Simulation summary

GGA-PBEsol predicts that MgZnSi2O6 [Cm] (+0.5% biaxial strain in the (100) plane) has a V/N of 10 Å³/atom. GGA-PBEsol gives LuAgS2 [I41/amd] a V/N of 20 Å³/atom. PET-OMat-S (machine-learned potential) gives W2MoSi6 [C222, no. 21] (-3.6% biaxial strain in the (010) plane) a V/N of 13 Å³/atom. MACE-MPA-0 (machine-learned potential) gives Sc3LaN [Pm-3m, no. 221] a V/N of 21 Å³/atom. PET-OMat-S (machine-learned potential) predicts that TiYAl2O6 [P-3m1, no. 164] has a V/N of 11 Å³/atom. PET-OMAD-S (machine-learned potential) predicts that GaBAsSb [R3m, no. 160] (at 5 GPa) has a V/N of 18 Å³/atom. rSCAN gives rock-salt ZrN [Fm-3m] (+1.2% biaxial strain in the (001) plane) a V/N of 12 Å³/atom. Experiment gives unstrained ZrN (Fm-3m) a volume of 11.99 Å³/atom (diffraction). vdW-DF predicts that anatase hafnia [I41/amd, no. 141] (-0.5% biaxial strain in the (001) plane) has a V/N of 15 Å³/atom. In experiments on unstrained HfO2 (P21/c), the volume is 11.53 Å³/atom (diffraction). PET-OMAD-S (machine-learned potential) predicts that NbZr2N3 [P-3m1, no. 164] has a V/N of 11 Å³/atom. GGA-PBE predicts that Li2CaSi [P4/mmm, no. 123] (P4/mmm order with 67% unlike pairs) has a V/N of 21 Å³/atom. PET-OMat-S (machine-learned potential) gives In8SeSTe6 [Cmm2, no. 35] a V/N of 33 Å³/atom. GGA-PBEsol gives cadmium(II) oxide (CdO) [F-43m, no. 216] a V/N of 16 Å³/atom. In experiments on CdO (Fm-3m), the volume is 12.95 Å³/atom (diffraction). GGA-PBE predicts that AlBN2 [P3m1, no. 156] (+2.4% uniaxial strain along [0001]) has a V/N of 9 Å³/atom. CHGNet 0.3.0 (machine-learned potential) predicts that NiAs-type NbS [P63/mmc] (+3% biaxial strain in the (0001) plane) has a V/N of 16 Å³/atom. Experiment gives unstrained NbS (P63/mmc) a volume of 15.42 Å³/atom (diffraction). SevenNet-0 (machine-learned potential) predicts that Ba2LaRuO6 [P-1, no. 2] (+1% uniaxial strain along [100]) (remark: doubtful) has a V/N of 16 Å³/atom. Measurements on unstrained Ba2LaRuO6 (P-1) find a volume of 15.59 Å³/atom (diffraction). GGA-PBE gives WTi3O8 [C2/m, no. 12] (+0.75% biaxial strain in the (010) plane) a V/N of 11 Å³/atom. MACE-MPA-0 (machine-learned potential) predicts that Nb4Sb2O [P-6m2, no. 187] (remark: doubtful: it relaxed to a cell whose proportions differ from the given one's by over 8%) has a V/N of 19 Å³/atom. PET-OMAD-S (machine-learned potential) gives SnGeO4 [Pmn21] (-2% uniaxial strain along [100]) a V/N of 11 Å³/atom. GGA-PBEsol gives HfZr2TiS8 [P-42m, no. 111] a V/N of 19 Å³/atom. PET-MAD-S 1.6 (machine-learned potential) predicts that VW2MoSi8 [P2/m, no. 10] has a V/N of 13 Å³/atom. GGA-PBEsol gives Sc4In3YN8 [Pm, no. 6] (+0.8% biaxial strain in the (001) plane) a V/N of 12 Å³/atom. MACE-MPA-0 (machine-learned potential) predicts that matlockite-type SrFBr (remark: doubtful: it relaxed to a cell whose proportions differ from the given one's by over 8%) has a V/N of 23 Å³/atom. GGA-PBEsol gives β-diplatinum silicide (at 5 GPa) a V/N of 14 Å³/atom. In the lab, Pt2Si (I4/mmm) at ambient pressure shows a volume of 15.49 Å³/atom (diffraction). GGA-PBEsol predicts that In3AlPAs3 [P3m1] has a V/N of 26 Å³/atom. GGA-PBEsol gives MgZnSSe [P3m1] a V/N of 23 Å³/atom. PET-OMat-S (machine-learned potential) predicts that TaCr5N6 [Cm] has a V/N of 9 Å³/atom. GGA-PBEsol predicts that Hf2V2Si3Ge [Pm, no. 6] has a V/N of 15 Å³/atom. GGA-PBE predicts that B4NAs3 [Pmm2, no. 25] has a V/N of 12 Å³/atom. MACE-MPA-0 (machine-learned potential) predicts that Sr2ZrRuO6 [I4/m, no. 87] (+4.5% biaxial strain in the (001) plane) has a V/N of 14 Å³/atom. PET-OMat-S (machine-learned potential) gives AuInSn [Cm, no. 8] a V/N of 26 Å³/atom. GGA-PBEsol predicts that GeSi5N8 [Pm, no. 6] (-2% biaxial strain in the (001) plane) has a V/N of 10 Å³/atom. GGA-PBE predicts that wurtzite aluminum antimonide (+2.4% biaxial strain in the (11-20) plane) has a V/N of 31 Å³/atom. In experiments on unstrained AlSb (F-43m), the volume is 28.86 Å³/atom (diffraction).